BaO4RhSr (I4mm, no. 107), ε_biax = +2.4% in the (001) plane, all other strains zero | DFT-PBE | calculated energy gap 0.00 eV
ordered VSe1.5Te0.5, ultrathin sheet, isotropic in-plane strain of +2.4% | DFT-PBE | mean distance to the closest neighbouring atom 2.559 Å | z_max − z_min of the atomic positions 3.399 Å | shortest bond length from Te to its first coordination sphere 2.742 Å | longest center-to-vertex distance in the Te coordination polyhedron 2.742 Å
O3SiZn (C2/m, no. 12) | LAK (remark: doubtful) | hole effective mass (harmonic mean over directions) 1.248 m_e
Pb2CdSeTe2 (P-3m1) | DFT-PBEsol (remark: doubtful: it includes the strain energy of another functional's geometry) | ΔHf -0.36 eV atom⁻¹
Ag3Cu2NiSn2 (Amm2), -2.25% biaxial strain in the (010) plane, other dimensions held | PET-OMat-S (machine-learned potential) | energy relative to the unstrained structure 11.74 meV per atom | average in-plane normal stress (+ tensile, − compressive) -5.349 GPa
GeMg3N6Si2 (P31m, no. 157) | DFT-r2SCAN | a-axis lattice constant 5.411 Å | unit-cell parameter c 5.281 Å | ρ 3.544 g/cm³ | mean distance to the closest neighbouring atom 1.797 Å
MgO4Sn3, ultrathin sheet | DFT-PBEsol (remark: doubtful) | valence band maximum below the vacuum level 4.73 eV
KMnO2 (I-42d, no. 122) | DFT (LDA) | net magnetic moment μ 0.00 μ_B/atom
Al2O6ScY (I-42m, no. 121) | MACE-MPA-0+D3(BJ) (machine-learned potential) (remark: without LO-TO splitting) | ω_max(Γ) 816 1/cm
WCrO6 (P4/mmm), at 3 GPa | DFT-PBEsol | a-axis lattice constant 3.710 Å | unit-cell parameter c 7.339 Å | ρ 5.454 g/cm³ | mean distance to the closest neighbouring atom 1.826 Å | shortest bond length from W to its first coordination sphere 1.855 Å | longest center-to-vertex distance in the W coordination polyhedron 1.893 Å
high tridymite (O2Si), under +3% shear between [1-100] and [11-20] | DFT-PBEsol | energy relative to the unstrained structure 2.430 meV per atom | τ 1.516 GPa
beta-NaFeO2-type MgN2Si, under biaxial strain of +0.8% in the (001) plane | DFT-PBE | a-axis lattice constant 5.351 Å | lattice constant b 6.547 Å | unit-cell parameter c 5.005 Å | ρ 3.046 g/cm³ | mean distance to the closest neighbouring atom 1.841 Å | shortest bond length from Mg to its first coordination sphere 2.089 Å [measured: MgN2Si (Pna21): a = 5.272, b = 6.473, c = 4.986 Å (300 K, time-of-flight neutron powder diffraction, on the paper's own axes); unstrained MgN2Si (Pna21): density 3.12 g/cm³ (X-ray density, X-ray powder diffraction)]